{"formula": "(1 1 0)-oriented AgCu surface", "sg": "P4/nmm, No. 129", "case": "5.9-Å-thick slab", "xc": "DFT (r2SCAN)", "remark": "doubtful: the k-mesh, or the interpolation on it, may be too coarse", "density of states within about 0.2 eV of the Fermi level [states/eV per atom]": 0.393}
{"formula": "Al₂NP", "sg": "R3m, No. 160", "xc": "PET-OMat-S (machine-learned potential)", "formation energy [eV/atom]": -0.70}
{"formula": "CuPt-ordered GaAlAs₂", "sg": "R3m, No. 160", "case": "substitutional Si impurity at the Al site (Si(Al)), on 1 of 7 sublattice sites", "xc": "PW91", "remark": "doubtful: it includes the strain energy of another functional's geometry", "substitution energy [eV]": 2.00}
{"formula": "2H-carborundum", "sg": "P6₃mc, No. 186", "case": "substitutional N impurity at the C site (N(C)), on 1 of 18 sublattice sites", "xc": "SCAN", "remark": "doubtful", "net spin moment of the cell [μB]": 0.000, "largest spin moment on one atom [μB]": 0.000}
{"formula": "(0 1 0)-oriented CoWP surface", "sg": "Pnma, No. 62", "case": "7.4-Å-thick slab", "xc": "rev-vdW-DF2", "work function [eV]": 5.07}
{"formula": "Ge₂SSe", "sg": "P2₁/m, No. 11", "case": "two-dimensional structure, 2-layer-thick film", "xc": "HSE06@PBE", "ionization potential [eV]": 4.86, "measured": "Ge2SSe (alloy, Pnma): ionisation energy = 5.6 eV (XPS)"}
{"formula": "SrPbGe₂O₆", "sg": "P4/mmm, No. 123", "case": "neutral O interstitial (Oᵢ), pure-element reservoirs, 30-atom supercell", "xc": "vdW-DF-cx", "remark": "doubtful: it includes the strain energy of another functional's geometry", "formation energy [eV]": 2.22}
{"formula": "HfZr₂TiO₈", "sg": "P2, No. 3", "case": "substitutional F impurity at the O site (F(O)) (site 2 of 4), on 1 of 32 sublattice sites", "xc": "DFT-PBEsol", "remark": "doubtful: the moment doesn't fit the electron count, so bands are partly filled on this k-mesh", "calculated widest gap near the Fermi level [eV]": 3.096, "calculated gap between filled and empty levels [eV]": 0.000}
{"formula": "(101̄0)-oriented wurtzite indium(III) antimonide surface", "sg": "P6₃mc, No. 186", "case": "8.0-Å-thick slab", "xc": "PW91", "remark": "doubtful: it includes the strain energy of another functional's geometry", "surface energy [J/m2]": 0.33}
{"formula": "(1 0 0)-oriented CoPtNi surface", "sg": "P4/nmm, No. 129", "case": "5.3-Å-thick slab", "xc": "DFT-PBEsol", "mean distance to the nearest neighbour [Å]": 2.422, "distance between the film's outermost nuclei [Å]": 4.867, "shortest distance between two atoms [Å]": 2.326}
{"formula": "Pt₂GeCO₂", "sg": "Pc, No. 7", "xc": "DFT-PBE", "remark": "doubtful: it includes the strain energy of another functional's geometry", "formation energy [eV/atom]": -0.33}
{"formula": "(112̄0)-oriented Na₄TlCl₄Br surface", "sg": "R3̄m, No. 166", "case": "8.1-Å-thick slab", "xc": "DFT-PBEsol", "calculated smallest direct gap [eV]": 3.504}
{"formula": "wurtzite CdS", "sg": "P63mc", "case": "(11-20) surface, 6.3 Å film", "xc": "DFT-PBE", "calculated band gap [eV]": 1.97, "measured": "bulk CdS (P63mc): band gap = 2.4 eV (bulk)"}
{"formula": "Ga₄TeSe₂S", "sg": "P3m1, No. 156", "case": "substitutional Ge impurity at the Ga site (Ge(Ga)) (site 3 of 4), on 1 of 16 sublattice sites", "xc": "RPBE+D3", "remark": "doubtful", "net spin moment of the cell [μB]": 0.049, "largest spin moment on one atom [μB]": 0.008}
{"formula": "Ba2HfZrO6", "sg": "P4/mmm", "case": "Sr substituting for Ba, 1 in 8", "xc": "DFT-PBE", "lattice constant a [Å]": 4.209, "lattice constant c [Å]": 8.421, "mean distance from the doped site to its 12 nearest neighbours [Å]": 2.951, "change in volume per atom [%]": -0.492}
{"formula": "(0 0 1)-oriented rock salt indium(III) phosphide surface", "case": "10.9-Å-thick slab", "xc": "DFT-PBE", "remark": "doubtful", "density of states within about 0.2 eV of the Fermi level [states/eV per atom]": 0.499}